Computed values

[DFT-r2SCAN] monoclinic Hg4Se3Te (space group Cm, no. 8) (remark: without LO-TO splitting): top zone-centre optical mode = 167 cm-1
[vdW-DF-cx] GaTeH (space group P1): cell volume per atom = 26.9 Å³/atom
[DFT-PBEsol] trigonal GaSnAgF6 (space group P312, no. 149), (11-20) plane strained biaxially by -3%: cell volume per atom = 14.9 Å³/atom
[r²SCAN+rVV10] rhombohedral SnNiF6 (space group R-3, no. 148), at a pressure of 10 GPa: cell volume per atom = 10.8 Å³/atom; vs experiment: SnNiF6 (R-3) at ambient pressure: volume 13.18 Å³/atom (diffraction)